Calculated properties

| formula | space group | theory | mean atomic volume [A^3/atom] | experimental value |
|---|---|---|---|---|
| CaMgP2Se6 | Pc | r²SCAN+rVV10 | 23.6 | - |
| ScGa2 | Imma | DFT-PBE | 18.2 | volume = 18.06 Å³/atom (diffraction) |